DFT results

crystal, space group, functional, result, experiment
Tl2SrO2F4, Ccce, r2SCAN, density 7.54 g/cm³; energy above competing phases 20 meV/atom; cohesive energy 4.00 eV/atom, -
LiOsO2F2, I41md, r2SCANh, largest atomic moment 1.06 μB; magnetisation 0.00 T, -
RbCaF3, Pm-3m, HSE06, calculated band gap 8.57 eV, band gap = 10.9 eV
NbMo2Al, P42/mmc, r2SCAN, calculated band gap 0.00 eV, -